DFT results

We ran r2SCAN meta-GGA on Al2S3 (Cc) and found that its calculated energy gap is 3.43 eV. When Al2S3 (P61) is measured, the band gap is 4.1 eV.
We ran HSE06 hybrid DFT on C11H8O4 (P-1) and found that its calculated energy gap is 3.16 eV.
When InLuBr6 (C2) is calculated with HSE06 hybrid DFT, the calculated energy gap is 3.78 eV.
When α-FeP4 is calculated with HSE06 hybrid DFT, the calculated energy gap is 2.04 eV. Experimentally, it has a band gap of 0.32 eV (monoclinic, 300 K, thermal gap, twice the resistivity activation energy, resistivity vs temperature).
We ran HSE06 hybrid DFT on TaLi2SbO6 (R3) and found that its calculated energy gap is 4.91 eV.
We ran GW (G0W0@r2SCAN) on Sb2S3 (C2/m) and found that its calculated energy gap is 1.91 eV. Experimentally, Sb2S3 (orthorhombic stibnite, Pnma) has a band gap of 1.7 eV (single crystal, optical absorption).
We ran r2SCAN meta-GGA on Li2Ga3VO8 (P1) and found that its calculated energy gap is 2.87 eV.
We ran HSE06 hybrid DFT on Nb3ScSe6 (P6_3/mcm) and found that its calculated energy gap is 0.45 eV.
We ran HSE06 hybrid DFT on Bi2TeSe2 (R3m) and found that its calculated energy gap is 0.80 eV. Experiment gives Bi2TeSe2 (alloy, R-3m) a band gap of 0.25 eV (ARPES at 10-80 K).
When Cu2SrP4 (Fddd) is calculated with HSE06 hybrid DFT, the calculated energy gap is 0.00 eV.
When Ti4Mn3Ga (Pmmm) is calculated with r2SCAN meta-GGA, the calculated energy gap is 0.00 eV.
When Ag2Te2Se (P-1) is calculated with r2SCAN+rVV10, the calculated energy gap is 0.00 eV.